formula & space group & system & functional & remark & result & observed \\
\hline
FeCoB (iron cobalt boride) & Fmmm & - & PBEsol & - & spin polarisation near the Fermi level -21.16 %; largest spin moment on one atom 1.849 μB & - \\
Ge3SSeTe & Cm & (010)-oriented surface, 6.0 Å thick & HSE06 & - & computed band gap 1.3 eV & - \\
PbBr$_2$ (lead bromide) & R$\bar{3}$m & atomically thin sheet, 5 layers & LDA & - & computed smallest direct gap 2.331 eV & bulk PbBr2 (Pnma): band gap = 4.1 eV (8 K, two-photon excitation spectroscopy) \\
NaAgSc$_2$Te$_2$Se$_2$ & P4/mmm & - & PET-MAD-S 1.6 (machine-learned potential) & - & shear modulus (Hill average) 32.65 GPa; Young's modulus (Hill average) 84.06 GPa; elastic constant C11 120.7 GPa; elastic constant C12 37.63 GPa; elastic constant C13 32.23 GPa; elastic constant C33 149.5 GPa & - \\
In2Sb2Te3Se3 & - & sheet & LDA & doubtful: it includes the strain energy of another functional's geometry & energy of mixing from InSbTe3 and InSbSe3 as such sheets 20.65 meV/atom & - \\
GaTe & - & neutral Ga-on-Te antisite in a sheet, 36-atom cell & PBEsol & doubtful & work function 4.8 eV & - \\
B1 CeS & - & (110) surface plane, 7.9 Å film & PBEsol & - & work function 2.4 eV & CeS (phase not stated): work function = 3.66 eV (1500 K, thermionic emission) \\
Ca$_4$Mg$_3$PbGe$_4$ (calcium magnesium lead germanide) & P$\bar{4}$3m & - & r2SCAN & - & formation energy -0.5 eV per atom & - \\
BiSb3Se6 & - & neutral Bi-on-Sb antisite (site 1 of 3) in a sheet, 20-atom cell & PBEsol & - & electron affinity 4.9 eV & - \\
ordered Si$_{1.5}$Sn$_{0.5}$C & P321 & - & r2SCAN & - & electron effective mass 0.39 electron masses & - \\
In$_2$Te$_3$ (indium telluride) & R$\bar{3}$m & atomically thin sheet, 1 layer & MACE-MPA-0 (machine-learned potential) & doubtful: it includes the strain energy of another functional's geometry & formation energy -0.3 eV per atom & - \\
ordered GeS$_{0.5}$Te$_{0.5}$ & Cm & (010) surface plane, 4.0 Å film & HSE06@PBE & - & electron affinity 3.7 eV & - \\
SnSi2Ge3 & P3m1 & Sb substituting for Ge (next to 4 Si), 1 in 12 & r2SCAN+rVV10 & - & density of states within about 0.4 eV of the Fermi level 0.149 states/eV per atom & - \\
Pb$_3$S$_2$Se & P$\bar{3}$m1 & - & LDA & - & volume 26 Å³ per atom & - \\
NbS$_2$Cl$_2$ & C2/m & atomically thin sheet, 1 layer & PET-MAD-S 1.6+D3(BJ) (machine-learned potential) & - & cleavage energy 0.3 J/m² & - \\
ordered Ta$_{0.5}$Nb$_{0.5}$Al$_3$ & P4/mmm & W replacing Nb ($\mathrm{W_{Nb}}$), 1 in 4 & PBEsol & - & density of states within about 0.4 eV of the Fermi level 0.183 states/eV per atom & - \\
ordered Ge$_{0.5}$Si$_{0.5}$O$_2$ & P2$_1$/c & neutral vacancy on the O sublattice ($\mathrm{V_{O}}$) (next to 1 Ge and 2 Si), 36-atom cell, from the pure elements & SevenNet-0+D3(BJ) (machine-learned potential) & - & formation energy 5.7 eV & - \\
scheelite-type PbMoO$_4$ & - & (001) surface plane, 9.0 Å film & HSE06@PBE & - & computed smallest direct gap 3.921 eV & - \\
NiCo$_2$SiGe & P$\bar{6}$m2 & - & vdW-DF & - & density of states within about 0.2 eV of the Fermi level 0.885 states/eV per atom & - \\
PtSTe & P3m1 & (11$\bar{2}$0) surface plane, 7.7 Å film & LDA & - & density of states within about 0.2 eV of the Fermi level 0.712 states/eV per atom & - \\
SnPbGe$_2$Se$_4$ & Pm & - & PBEsol & - & computed band gap 0.5 eV & - \\
In2AlAsSb2 & P3m1 & (11-20) surface, 9.0 Å film & HSE03 & - & electron affinity 3.9 eV & - \\
TiN (titanium nitride) & - & P replacing N ($\mathrm{P_{N}}$), 1 in 16 & r2SCAN & - & lattice constant a 4.294 Å; mean distance from the doped site to its 6 nearest neighbours 2.295 Å; change in volume per atom 3.908 % & - \\
As$_4$P & Cm & Sb replacing As ($\mathrm{Sb_{As}}$) (site 3 of 8), 1 in 24 & r2SCAN & - & density of states within about 0.4 eV of the Fermi level 0.124 states/eV per atom & - \\
ordered W$_{0.25}$Mo$_{0.75}$N & P3m1 & O replacing N ($\mathrm{O_{N}}$) (site 8 of 8), 12.5% O & optB88-vdW & - & density of states within about 0.4 eV of the Fermi level 0.445 states/eV per atom & - \\
Ba2MoO8RuSr2 & Amm2 & - & LDA & - & energy of mixing from BaSrRuO4 and BaSrMoO4 in the I4mm structure -64.15 meV/atom & - \\
W2Se3S & Cm & sheet, 2 layers & LDA & - & hole mass (harmonic mean over directions) 1.182 m_e & - \\
ordered Sn$_{0.25}$Si$_{0.25}$Ge$_{0.5}$ & P3m1 & neutral vacancy on the Sn sublattice ($\mathrm{V_{Sn}}$) (site 3 of 3), 36-atom cell, from the pure elements & MACE-MPA-0 (machine-learned potential) & - & formation energy 1.4 eV & - \\
MnP-type PdSi & Pnma & (100) surface plane, 8.3 Å film & PBEsol & - & work function 4.9 eV & - \\
ordered TiSi$_{0.5}$Ge$_{0.5}$ & Pmn2$_1$ & - & BLYP & - & formation energy -0.5 eV per atom & - \\
Zr$_3$O (zirconium oxide) & R$\bar{3}$c & P replacing O ($\mathrm{P_{O}}$), 1 in 8 & PBEsol & doubtful: it includes the strain energy of another functional's geometry & substitution energy 4.0 eV & - \\
VO$_2$ (vanadium oxide) & - & film with its surfaces parallel to the (100) planes, about 9 Å thick, with S for the outermost O & RPBE & - & work function 5.8 eV & - \\